Simulation summary

InAlN2 in Pna21, (100) surface, 11.5 Å film by HSE06@PBE → calculated bandgap 2.0 eV [expt.: Al0.5In0.5N (alloy, wurtzite, P63mc): optical gap 2.56 eV (film, sputtered on sapphire, degenerate n-type 10^20-10^21 cm-3, Burstein-Moss shifted)]
α-PbO2-type SnO2 in Pbcn by HSE06@PBE → calculated bandgap 3.1 eV [expt.: SnO2 (Pbcn): band gap 3.74 eV (film, optical transmission)]